* Dy-Au-In compound Dy3Au8In5 (Pm-3m, No. 221): PBE (remark: 4f levels left out) calculated VBM–CBM gap 0.00 eV
* Th-Pd-Sn compound Th2Pd2Sn (P4/mbm, No. 127): r2SCAN calculated VBM–CBM gap 0.00 eV
* TlBS3 (P2_1/c, No. 14): HSE06 calculated VBM–CBM gap 2.58 eV
* BaSr2F6 (barium strontium fluoride) (P-3m1, No. 164): HSE06 calculated VBM–CBM gap 8.78 eV
* Rb4BeP2 (R-3m): HSE06 calculated VBM–CBM gap 1.68 eV
* Ti2HO (P-3m1, No. 164): r2SCAN calculated VBM–CBM gap 0.00 eV
* Gd2OSe2 (Pnma, No. 62): HSE06 calculated VBM–CBM gap 2.45 eV
* AgRhO3 (silver rhodium oxide) (Im-3, No. 204): PBE calculated VBM–CBM gap 0.00 eV
* Mn-Co-Rh compound MnCo2Rh3 (P4/mmm, No. 123): r2SCAN calculated VBM–CBM gap 0.00 eV
* Hf-Ta-Co compound HfTaCo (F-43m, No. 216): r2SCAN calculated VBM–CBM gap 0.00 eV
* PbPtCl6 (lead platinum chloride) (R-3m, No. 166): HSE06 calculated VBM–CBM gap 2.56 eV
* BaAg2SiSe4 (I222, No. 23): DD-r2SCANH with spin-orbit coupling calculated VBM–CBM gap 1.59 eV; vs experiment: BaAg2SiSe4 (tetragonal, I-42m): band gap = 1.83 eV
* CsAgTe (Pnma): r2SCAN calculated VBM–CBM gap 2.16 eV
* KScTe2 (potassium scandium telluride) (R-3m, No. 166): r2SCAN calculated VBM–CBM gap 1.14 eV
* KPF6 (Cmc2_1, No. 36), start: r²SCAN: GW (G0W0@r2SCAN) calculated VBM–CBM gap 13.26 eV
* Tl3PbCl5 (thallium lead chloride) (P4_1, No. 76): HSE06 calculated VBM–CBM gap 3.93 eV
* Rb2ZnSiS4 (C2, No. 5): HSE06 calculated VBM–CBM gap 4.48 eV
* La3Cu3Sb4 (lanthanum copper antimonide) (I-43d, No. 220): HSE06 calculated VBM–CBM gap 0.54 eV
* A-type La2O3: HSE06 calculated VBM–CBM gap 5.29 eV; vs experiment: band gap = 5.4 eV
* TlBiF6 (thallium bismuth fluoride) (R-3, No. 148): PBE calculated VBM–CBM gap 2.41 eV
* TlLuZnTe3 (Cmcm): HSE06 calculated VBM–CBM gap 1.85 eV
* ordered BaZr0.75Ti0.25O3 (Amm2, No. 38): HSE06 calculated VBM–CBM gap 4.55 eV
* rock-salt RbI (Fm-3m): DD-r2SCANH with spin-orbit coupling calculated VBM–CBM gap 6.24 eV; vs experiment: band gap = 6.1 eV (rocksalt)
* CuHgInI6 (copper mercury indium iodide) (C2, No. 5): r2SCAN+rVV10 calculated VBM–CBM gap 1.64 eV
* Ba4Nb2WO12 (barium niobium tungsten oxide) (R3m, No. 160): r2SCAN calculated VBM–CBM gap 3.21 eV
* CaSn(BO3)2 (R-3): HSE06 calculated VBM–CBM gap 5.91 eV
* MgV2O4 (magnesium vanadium oxide) (I4_1/a, No. 88): r2SCAN+U calculated VBM–CBM gap 1.42 eV
* Mn3Al2O8 (manganese aluminum oxide) (P-1, No. 2): r2SCAN calculated VBM–CBM gap 0.87 eV
* Co2TiTa2Te4 (cobalt titanium tantalum telluride) (P-3m1, No. 164): r2SCAN+rVV10 calculated VBM–CBM gap 0.00 eV
* LiAlI4 (lithium aluminum iodide) (P-42c, No. 112): HSE06 calculated VBM–CBM gap 4.46 eV
* GeP (R3m, No. 160): r2SCAN+D4 calculated VBM–CBM gap 0.00 eV; vs experiment: GeP (C2/m): band gap = 0.9 eV
* half-Heusler NaMgP: HSE06 calculated VBM–CBM gap 2.33 eV